DFT results

SevenNet-l3i5 (machine-learned potential) run on β-lithium aluminide (remark: without LO-TO splitting) finished: highest Γ-point phonon frequency = 376 cm-1
rVV10 run on B₄In₂N₅P in P3m1 finished: near-Fermi-level density of states (DOS, window half-width ≈ 0.4 eV) = 0.329 states/eV per atom
DFT-PBEsol run on C₆Si₅Sn in P3m1, pressure: 5 GPa finished: volume = 11.0 A^3/atom
MACE-MPA-0 (machine-learned potential) run on CoO₆Sc₂Sn in P-6m2 finished: volume = 12.4 A^3/atom
LDA (VWN) run on In2F in P-3m1 finished: calculated band gap = 0.00 eV
DFT-PBE run on fcc metallic lithium finished: volume = 20.8 A^3/atom; vs experimental value: volume = 21.35 Å³/atom (diffraction)
DFT-PBE run on TiZrSi2 in Pmc21 finished: near-Fermi-level density of states (DOS, window half-width ≈ 0.2 eV) = 0.312 states/eV per atom
MACE-MPA-0 (machine-learned potential) run on Co₈MoTa₃ in P3m1 finished: elastic stiffness coefficient c44 = 67.12 GPa
PBE+D3(BJ) run on AuCl₄Sc in C2/m finished: volume = 26.0 A^3/atom
Stillinger-Weber (force field) run on HgZn2S2Se in P3m1 (remark: without LO-TO splitting) finished: highest Γ-point phonon frequency = 433 cm-1
PBE+U run on BaNiP2O7 in P-1 finished: a = 5.337 Å, b = 7.479 Å, unit cell dimension c = 7.661 Å
MACE-MPA-0 (machine-learned potential) run on Ba2AlSbO6 in P4/mmm finished: lowest zone-center optical phonon frequency (negative if imaginary) = 104.0 cm-1
GW (G0W0 from PBE) run on antiperovskite lithium oxychloride finished: calculated lowest direct bandgap = 7.185 eV
DFT-PBEsol run on Li₃NbS₄ in P-43m finished: conduction-band effective mass = 1.83 m₀
DFT-PBE run on BiSbTe₃, nanosheet finished: calculated lowest direct bandgap = 1.080 eV
Stillinger-Weber (force field) run on Cd2ZnS2Se in P3m1 finished: elastic stiffness coefficient c44 = 35.43 GPa, ν_H = 0.262, longitudinal sound velocity v_l (polycrystalline) = 4.838 km/s, speed of sound (shear waves, polycrystal) = 2.749 km/s, θ_D from elastic constants = 315.4 K
PET-MAD-S 1.6 (machine-learned potential) run on beta-tin(IV) nitride finished: K_0 = 116 GPa; vs experimental value: Sn3N4 (γ, spinel, Fd-3m): bulk modulus = 149 GPa (equation of state)
PET-OMat-S (machine-learned potential) run on V3Co3SnGeSi2 in Pm finished: volume = 14.3 A^3/atom
PBE+D3(BJ) run on As₂Cl₂TaW in P-6m2, pressure: 2 GPa finished: a = 3.002 Å, unit cell dimension c = 13.67 Å, mass density = 9.115 g/cm3, mean nearest-neighbour (NN) spacing = 2.616 Å, d_min(W–first shell) = 2.525 Å, longest center-to-vertex distance in the W coordination polyhedron = 2.525 Å
DFT-PBE run on ordered AlP₀.₇₅As₀.₂₅ in R3m, sheared by +2.25% between the [1-100] and [0001] axes finished: lowest zone-center optical phonon frequency (negative if imaginary) = 68.92 cm-1
PET-MAD-S 1.6 (machine-learned potential) run on ordered Ta₀.₅Nb₀.₅C in R-3m, biaxially strained by +3% in the (0001) plane, cell otherwise fixed finished: ΔE vs. the undeformed cell = 31.61 meV per atom, average in-plane normal stress (+ tensile, − compressive) = 15.34 GPa
DFT-PBEsol run on Co (cobalt) in Fm-3m finished: θ_D from elastic constants = 531.3 K; vs experimental value: Debye temperature = 410 K (cubic)
DFT-PBEsol run on TaTiSi4 in Amm2 finished: volume = 14.3 A^3/atom
r2SCAN+D4 run on CuInS₂ (copper indium sulfide) in P6₃/mmc finished: calculated band gap = 1.28 eV; vs experimental value: CuInS2 (chalcopyrite, I-42d): band gap = 1.53 eV